tetragonal ordered Al0.6Ga0.4N (space group I-4m2) | optPBE-vdW | volume 11.1 Å³/atom
orthorhombic Ti12CO3N2 (space group Cmm2), at a pressure of 7.5 GPa | PBEsol | volume 11.7 Å³/atom
rhombohedral Mg4Rh2PtAu (space group R-3m), biaxially strained by -0.5% in the (0001) plane | PBEsol | volume 15.1 Å³/atom
hexagonal GdSH (space group P-6m2) | SCAN+rVV10 | volume 15.4 Å³/atom
triclinic Rh4Pt6NiRu (space group P-1) | r2SCAN (remark: doubtful) | volume 14.3 Å³/atom
KPrS2 (space group R-3m) | HSE06 | volume 27.9 Å³/atom; vs observed: volume 27.77 Å³/atom (302 K, diffraction)
AgCu3Al3 (space group R3m) | SOGGA | volume 13.8 Å³/atom
monoclinic MnNiV2O7 (space group C2) | MACE-MPA-0 (machine-learned potential) (remark: not the ground state) | volume 12.8 Å³/atom